First-principles data

[GW (G₀W₀@PBE)] β-Li₃TaO₄, selenium on the oxygen site (site 4 of 4), substituted fraction x = 1/16: calculated width of the largest electronic gap close to E_F = 4.569 eV, calculated HOMO-LUMO gap = 4.569 eV; vs measured: undoped Li3TaO4 (C2/c): smallest direct gap = 4.85 eV (diffuse reflectance)
[HSEsol] Ba6Ni5O15 (space group R32): calculated width of the largest electronic gap close to E_F = 2.347 eV, calculated HOMO-LUMO gap = 2.347 eV, maximum spin magnetic moment on a single atom = 1.684 μB
[DFT (LDA)] delafossite YCuO₂ (space group No. 166), manganese on the copper site, substituted fraction x = 1/7 (remark: doubtful): calculated width of the largest electronic gap close to E_F = 0.760 eV; vs measured: undoped YCuO2 (phase not stated): optical gap = 3.5 eV
[HSE06+D3(BJ)] Zn₂In₂S₅ (zinc indium sulfide) (space group No. 160): calculated width of the largest electronic gap close to E_F = 1.106 eV, calculated HOMO-LUMO gap = 1.106 eV; vs measured: band gap = 2.65 eV (IIIa, 77 K, direct, E perpendicular to c, reflection)
[hybrid DFT (HSE06)] In5Ga3P6As2 (space group Pm), neutral Ga-on-In antisite (site 2 of 5), 32-atom cell: calculated width of the largest electronic gap close to E_F = 0.963 eV, calculated HOMO-LUMO gap = 0.963 eV
[HLE17] MgMoN2 (space group P63/mmc): calculated width of the largest electronic gap close to E_F = 0.744 eV, calculated HOMO-LUMO gap = 0.744 eV
[rVV10] Mo1 Se2 Te4 W2 (space group No. 187), niobium on the molybdenum site, substituted fraction x = 1/4 (remark: doubtful): calculated width of the largest electronic gap close to E_F = 0.418 eV
[DD-PBE0] YAgZrS₄ (yttrium silver zirconium sulfide) (space group No. 74), bismuth on the sulfur site (next to 1 Ag, 2 Y and 1 Zr), substituted fraction x = 1/16: calculated width of the largest electronic gap close to E_F = 0.413 eV, calculated HOMO-LUMO gap = 0.000 eV
[RS-DDH] In3Ga2N5 (space group Imm2): calculated width of the largest electronic gap close to E_F = 1.057 eV, calculated HOMO-LUMO gap = 1.057 eV
[GW (G₀W₀@r2SCAN)] Sc₃In₃Al₂N₈ (scandium indium aluminum nitride) (space group No. 156): calculated width of the largest electronic gap close to E_F = 2.697 eV, calculated HOMO-LUMO gap = 2.697 eV
[DD-r2SCANH] chalcopyrite ZnSiP₂: calculated width of the largest electronic gap close to E_F = 2.013 eV, calculated HOMO-LUMO gap = 2.013 eV; vs measured: band gap = 2.07 eV (chalcopyrite)
[hybrid DFT (HSE06)] Ti₄Pt₃NiGe₄ (titanium platinum nickel germanide) (space group No. 115), boron on the germanium site (4-fold site), x_B = 12.5% (remark: doubtful: the k-mesh, or the interpolation on it, may be too coarse): calculated width of the largest electronic gap close to E_F = 0.832 eV
[hybrid DFT (HSE06)] Ba2InSbO6 (space group Fm-3m), Hg substituting for In, 1 in 4 (remark: doubtful): calculated width of the largest electronic gap close to E_F = 1.825 eV, total magnetization of the cell = 0.250 μB, maximum spin magnetic moment on a single atom = 0.044 μB
[hybrid DFT (HSE06)] LiCd2GaS4 (space group I-42m): calculated width of the largest electronic gap close to E_F = 3.099 eV, calculated HOMO-LUMO gap = 3.099 eV
[hybrid DFT (HSE06)] stannite-type Cu₂ZnGeTe₄, silver on the copper site, substituted fraction x = 1/8 (remark: doubtful): calculated width of the largest electronic gap close to E_F = 0.385 eV
[DD-RSH-CAM] intermetallic LiNbCoAl (space group No. 216): calculated width of the largest electronic gap close to E_F = 0.548 eV, calculated HOMO-LUMO gap = 0.548 eV
[hybrid DFT (HSE06)] Al2 As1 In2 Sb3 (space group No. 5), zinc on the indium site, substituted fraction x = 1/8: calculated width of the largest electronic gap close to E_F = 1.050 eV, calculated HOMO-LUMO gap = 0.000 eV
[DFT (r2SCAN)] Ba₂CaSnSe₄ (barium calcium tin selenide) (space group No. 10), arsenic on the selenium site (next to 3 Ba, 1 Ca and 2 Sn), substituted fraction x = 1/16: calculated width of the largest electronic gap close to E_F = 1.397 eV, calculated HOMO-LUMO gap = 0.000 eV
[DSH] Ba₂ThCu₂S₅ (barium thorium copper sulfide) (space group No. 12): calculated width of the largest electronic gap close to E_F = 2.180 eV, calculated HOMO-LUMO gap = 2.180 eV; vs measured: band gap = 1.86 eV (single crystal, single-crystal optical measurement)
[MVS] Föppl-structure LiO, hafnium on the lithium site (site 2 of 2), substituted fraction x = 1/16: calculated width of the largest electronic gap close to E_F = 2.934 eV, calculated HOMO-LUMO gap = 0.000 eV; vs measured: undoped LiO (P63/mmc): optical gap = 3.0 eV (powder, 295 K, UV/Vis diffuse reflectance)
[hybrid DFT (HSE06)] Cs2NaInBr6 (space group Fm-3m), neutral O interstitial, 30-atom cell: calculated width of the largest electronic gap close to E_F = 3.219 eV, calculated HOMO-LUMO gap = 3.219 eV
[hybrid DFT (HSE06)] ordered ZnS₀.₂₅Se₀.₇₅ (space group No. 115), cadmium on the zinc site (next to 4 Se), substituted fraction x = 1/16: calculated width of the largest electronic gap close to E_F = 2.474 eV, calculated HOMO-LUMO gap = 2.474 eV
[MS-PBEl] Cd1 Mg1 S1 Se1 (space group No. 6), neutral selenium vacancy (next to 3 Cd and 1 Mg), simulation box of 32 atoms: calculated width of the largest electronic gap close to E_F = 2.203 eV, calculated HOMO-LUMO gap = 2.203 eV
[DFT-PBEsol] wurtz-stannite Cu₂CdSiS₄, silver on the cadmium site, substituted fraction x = 1/4: calculated width of the largest electronic gap close to E_F = 1.229 eV, calculated HOMO-LUMO gap = 0.000 eV; vs measured: undoped Cu2CdSiS4 (Pmn21): band gap = 2.52 eV (powder, UV/Vis/NIR diffuse reflectance)